Experiment gives MgZnO2 (alloy, P63mc) a band gap of 4.5 eV (film). MgZnO$_2$ in R$\bar{3}$m, rhombohedral (-1% [0001] uniaxial strain) was studied in revPBE, where its calculated minimum direct band gap equals 3.112 eV. Within GW (G0W0@PBE), Al$_4$PAs$_3$ in Pmm2, orthorhombic ((001)-plane biaxial strain: +3%, cell clamped out of plane) is found to have a calculated minimum direct band gap of 1.924 eV.